{"compound": "Ba2AlSi (barium aluminum silicide)", "space_group": "Amm2", "method": "vdW-DF2", "density of states within about 0.2 eV of the Fermi energy [states/eV per atom]": 0.833, "mean Fermi velocity ⟨v_F⟩ [10⁵ m/s]": 2.063}
{"compound": "manganese monoselenide", "space_group": "Pmc2_1", "system": "keeping the MnS lattice", "method": "GGA-PBEsol", "remark": "doubtful: a control may not isolate what it is meant to, or may not be quite as described", "maximum zone-centre vibrational frequency of the computational cell [1/cm]": 305.1}
{"compound": "W2Cu3Zn intermetallic", "space_group": "P4/mmm", "method": "HSE", "density of states within about 0.2 eV of the Fermi energy [states/eV per atom]": 0.338}
{"compound": "CuAu3Ag8 intermetallic", "space_group": "C2/m", "method": "r²SCAN", "average distance from Au to its 12 nearest neighbors [angstrom]": 2.891, "average distance from Cu to its 12 nearest neighbors [angstrom]": 2.847}
{"compound": "CaZnW2O8", "space_group": "I-4", "method": "GGA-PBEsol", "direction-averaged optical dielectric constant": 4.610, "isotropically averaged refractive index n(λ → ∞)": 2.147, "optical birefringence (extraordinary minus ordinary)": 0.010}
{"compound": "Heusler MnPd2Ge", "space_group": "Fm-3m", "method": "optPBE-vdW", "lowest zone-center optical phonon frequency (negative if imaginary) [1/cm]": 97.54}
{"compound": "YLuV2Se8 (yttrium lutetium vanadium selenide)", "space_group": "I-4", "system": "(001) plane strained biaxially by +1.5%", "method": "r²SCAN", "remark": "without LO-TO splitting", "highest-frequency Γ mode without LO–TO splitting [1/cm]": 337}
{"compound": "TlCu2NbS4 (thallium copper niobium sulfide)", "space_group": "Ama2", "method": "LDA", "computed band gap [eV]": 1.6}
{"compound": "YScO4 (yttrium scandium oxide)", "space_group": "Cm", "system": "3 GPa", "method": "PET-OMAD-S (machine-learned potential)", "lowest zone-center optical phonon frequency (negative if imaginary) [1/cm]": 166.3}
{"compound": "ordered Cs1.5Rb0.5S", "space_group": "P-4m2", "method": "r²SCAN", "low-frequency dielectric constant": 7}
{"compound": "Ta4CuAu2 intermetallic", "space_group": "Cmmm", "method": "LDA", "density of states within about 0.2 eV of the Fermi energy [states/eV per atom]": 0.776}
{"compound": "TiPtNiZn intermetallic", "space_group": "F222", "method": "LDA", "atomic volume [Å³ per atom]": 13}
{"compound": "Lu3InS (lutetium indium sulfide)", "space_group": "Pm-3m", "method": "r²SCAN", "density of states within about 0.2 eV of the Fermi energy [states/eV per atom]": 0.439, "ħω_p (directional average) [eV]": 3.331, "product of resistivity and electron mean free path, averaged over directions [10⁻¹⁶ Ω m²]": 22.75}
{"compound": "ordered Cd0.8Hg0.2O", "space_group": "I4/m", "method": "OFR2", "density of states within about 0.2 eV of the Fermi energy [states/eV per atom]": 0.163}
{"compound": "V3Al", "space_group": "Pm-3n", "method": "HSE", "magnetic moment per atom [μB/atom]": 0.5}
{"compound": "BaCu2Si2N", "space_group": "I4/mmm", "method": "GGA-PBEsol", "atomic volume [Å³ per atom]": 16}
{"compound": "SrMgPdGe2 (strontium magnesium palladium germanide)", "space_group": "I-4m2", "method": "TM", "atomic volume [Å³ per atom]": 20}
{"compound": "Ni2AuSn intermetallic", "space_group": "Fm-3m", "method": "MACE-MPA-0 (machine-learned potential)", "remark": "without LO-TO splitting", "highest-frequency Γ mode without LO–TO splitting [1/cm]": 162}
{"compound": "coesite (silicon(IV) oxide)", "system": "(010) plane strained biaxially by -1%", "method": "r²SCAN", "lattice constant a [angstrom]": 7.077, "b [angstrom]": 12.45, "c-axis length [angstrom]": 7.063, "volumetric mass density [g/cc]": 2.949, "average distance from each atom to its closest neighbor [angstrom]": 1.608, "minimum distance from Si to its nearest neighbors [angstrom]": 1.597, "measured": "SiO2 (C2/c): a = 7.146, b = 12.392, c = 7.178 Å (single crystal, single-crystal X-ray diffraction, on the paper's own axes); unstrained SiO2 (α tridymite, C2/c): density 2270 kg/m³"}
{"compound": "Cd3HgSe3Te", "space_group": "P3m1", "method": "r²SCAN", "atomic volume [Å³ per atom]": 31}
{"compound": "Sc2AgIn intermetallic", "space_group": "P4/mmm", "system": "1 GPa", "method": "PET-OMAD-S (machine-learned potential)", "lowest zone-center optical phonon frequency (negative if imaginary) [1/cm]": 94.08}
{"compound": "PtPd intermetallic", "space_group": "P-6m2", "method": "GGA-PBEsol", "electrical resistivity at 300 K [μΩ·cm]": 17}
{"compound": "ordered KAuSe0.25S0.75", "space_group": "Pm", "method": "WC", "remark": "doubtful: it includes the strain energy of another functional's geometry", "mixing enthalpy with respect to Pnma KAuS and Pnma KAuSe [meV/atom]": 0.773}
{"compound": "Ca2CoPtN (calcium cobalt platinum nitride)", "space_group": "P4/mmm", "method": "HSE", "atomic volume [Å³ per atom]": 17}
{"compound": "Zr2Ta3Al intermetallic", "space_group": "Cmmm", "method": "HSE", "computed band gap [eV]": 0.0}
{"compound": "Al3 As3 Bi1 Ga1", "space_group": "Pmm2", "method": "r²SCAN", "formation enthalpy [eV/atom]": -0.4}
{"compound": "NbFeCoSi (niobium iron cobalt silicide)", "space_group": "F-43m", "method": "optB88-vdW", "atomic volume [Å³ per atom]": 13}
{"compound": "Hf3Fe2Ni intermetallic", "space_group": "P4/mmm", "system": "uniaxially strained by +3% along [100]", "method": "HSE", "atomic volume [Å³ per atom]": 16}
{"compound": "ZrTiAu intermetallic", "space_group": "I4mm", "method": "GGA-PBEsol", "remark": "without LO-TO splitting", "highest-frequency Γ mode without LO–TO splitting [1/cm]": 256}
{"compound": "NaSr2RbCl6", "space_group": "R3", "method": "r²SCAN", "volumetric mass density [g/cc]": 2.563, "average distance from each atom to its closest neighbor [angstrom]": 2.907, "lattice constant a [angstrom]": 7.523, "c-axis length [angstrom]": 19.69, "average distance from the Rb site to its 6 nearest neighbors [angstrom]": 3.302}
{"compound": "ordered Sr0.5Ca0.5RuGe", "space_group": "P4mm", "method": "GGA-PBEsol", "remark": "doubtful", "electrical resistivity at 300 K [μΩ·cm]": 68}
{"compound": "SrGaN (strontium gallium nitride)", "space_group": "P4/nmm", "system": "uniaxially strained by -2% along [100]", "method": "mBEEF", "density of states within about 0.2 eV of the Fermi energy [states/eV per atom]": 0.168, "strain energy per atom [meV/atom]": 1.730, "uniaxial stress (tension positive) [GPa]": -1.280}